First-principles data

* ZrCuSi$_2$ in P4/nmm, (001) biaxial strain, ε$_∥$ = -3%, ε$_⊥$ = 0: DFT-r2SCAN mean nearest-neighbour distance 2.482 Å, minimum distance from Cu to its nearest neighbors 2.358 Å, distance from Cu to its farthest first-shell neighbor 2.529 Å
* GeSb2SeTe3, sheet, +2% uniaxial strain along a shortest lattice vector: PBE0@PBE (remark: doubtful) electron affinity (EA) 4.9 eV
* TaSi$_2$ in I4/mmm: DFT-r2SCAN (remark: without LO-TO splitting) maximum zone-center phonon frequency (no LO-TO splitting) 349 cm^-1
* LaCu$_3$Pt$_2$ in P6/mmm: DFT-r2SCAN density of states N(E) averaged over approximately E$_F$ ± 0.2 eV 0.273 states/eV per atom
* InB$_3$P$_4$ in P-43m, [111] axis strained uniaxially by +0.8%: CHGNet 0.3.0+D3(BJ) (machine-learned potential) mean atomic volume 14 Å^3/atom
* Ta2WReS8 in Pmm2, +2% biaxial strain in the (010) plane, other dimensions held: DFT (LDA) density of states N(E) averaged over approximately E$_F$ ± 0.4 eV 0.217 states/eV per atom
* 2H-SiC, B4-type starting model: PBE0@PBE calculated band gap 3.8 eV [experimental value: band gap 3.2 eV (2H)]
* SnSiO$_4$ in P6$_3$: rSCAN hole effective mass m$_h$* harmonically averaged over directions 3.008 m_e
* LaCoO$_3$ in Imma, NM calculation: DFT-r2SCAN mean atomic volume 11 Å^3/atom [experimental value: LaCoO3 (Pm-3m): volume 11.15 Å³/atom (diffraction)]
* CdGeAs$_4$O$_2$ in P-6m2: MACE-MPA-0 (machine-learned potential) (remark: doubtful: it relaxed to a cell whose proportions differ from the given one's by over 8%; without LO-TO splitting) maximum zone-center phonon frequency (no LO-TO splitting) 554 cm^-1
* TiRu$_3$O$_8$ in C2/m: optB88-vdW density of states N(E) averaged over approximately E$_F$ ± 0.4 eV 0.715 states/eV per atom
* Zr$_2$VN$_3$ in C2/m: DFT-PBEsol mean atomic volume 11 Å^3/atom
* IrCu in Cmmm: DFT-PBEsol formation enthalpy 0.2 eV per atom
* Na3HF2 in C2/m: DFT-PBE minimum distance from F to its nearest neighbors 2.343 Å, distance from F to its farthest first-shell neighbor 2.373 Å
* Ba$_2$ZrSnO$_6$ in Fm-3m: PW91 calculated minimum direct energy gap 3.467 eV [experimental value: BaZr0.5Sn0.5O3 (alloy, Pm-3m): band gap 4.2 eV (UV-vis diffuse reflectance at room temperature)]
* W$_3$Ag in P2/m: PET-OMAD-S (machine-learned potential) frequency of the lowest Γ-point optical mode (negative values denote imaginary frequencies) 64.47 cm^-1
* α-SnO in P4/nmm, (001) biaxial strain, ε$_∥$ = -2.25%, ε$_⊥$ = 0: PBE+D3(BJ) mean nearest-neighbour distance 2.219 Å, minimum distance from O to its nearest neighbors 2.219 Å, distance from O to its farthest first-shell neighbor 2.219 Å
* InScO$_3$ in P6$_3$/mmc, at the lattice parameters of InGaO$_3$: DFT-PBEsol (remark: doubtful) hole effective mass m$_h$* harmonically averaged over directions 1.314 m_e
* Ga$_3$P$_2$As in P3m1: GW (G0W0@PBEsol) calculated band gap 1.8 eV
* CsNbF6 in R-3, -0.5% uniaxial strain along [0001]: GW (G0W0@PBE) calculated minimum direct energy gap 9.695 eV
* GaAlNP in Pmm2, [100] axis strained uniaxially by -0.5%: DFT-PBE mean atomic volume 15 Å^3/atom
* KLiNb2O6 in R32, at 4 GPa: HSE06@PBE calculated minimum direct energy gap 3.924 eV
* cubic antiperovskite Li$_3$OBr: DFT-PBEsol formation enthalpy -1.8 eV per atom
* Au$_4$VO$_4$ in I-42m, [001] axis strained uniaxially by +1%: DFT-PBEsol unit-cell parameter a 8.122 Å, lattice parameter c 4.068 Å, density 11.17 g/cm³, mean nearest-neighbour distance 1.957 Å, minimum distance from O to its nearest neighbors 1.733 Å, distance from O to its farthest first-shell neighbor 1.733 Å
* delta-WN, [1-100] axis strained uniaxially by +0.8%: DFT-PBEsol density of states N(E) averaged over approximately E$_F$ ± 0.2 eV 0.517 states/eV per atom, average Fermi velocity 7.001 10⁵ m/s
* AlTaO$_4$ in R-3m: PET-OMat-S+D3(BJ) (machine-learned potential) frequency of the lowest Γ-point optical mode (negative values denote imaginary frequencies) -73.96 cm^-1
* Pb$_2$SSe in R-3m: DFT-PBE mean atomic volume 29 Å^3/atom
* TiNb in I4$_1$/amd: DFT-PBE density of states N(E) averaged over approximately E$_F$ ± 0.2 eV 1.661 states/eV per atom
* Al$_2$InGaO$_6$ in R3: MACE-MPA-0+D3(BJ) (machine-learned potential) elastic tensor component C$_{44}$ 93.72 GPa, Poisson's ratio (Voigt–Reuss–Hill average) 0.290, polycrystalline longitudinal sound velocity 7.787 km/s, aggregate shear-wave velocity V$_S$ 4.234 km/s, Debye temperature from elastic constants 655.6 K
* HfTiO$_4$ in Pmmm: DFT-r2SCAN unit-cell parameter a 3.098 Å, unit-cell parameter b 6.649 Å, lattice parameter c 6.685 Å, density 7.002 g/cm³, mean nearest-neighbour distance 2.001 Å, minimum distance from O to its nearest neighbors 1.964 Å [experimental value: HfTiO4 (Pbcn): density 7.21 g/cm³]
* LaTaFe4Si4 in C2/m: r2SCAN+rVV10 density of states N(E) averaged over approximately E$_F$ ± 0.2 eV 0.704 states/eV per atom
* ScGe$_2$SbTe$_5$ in P3m1, -3% equibiaxial strain in (0001): DFT-HSE06 calculated minimum direct energy gap 0.616 eV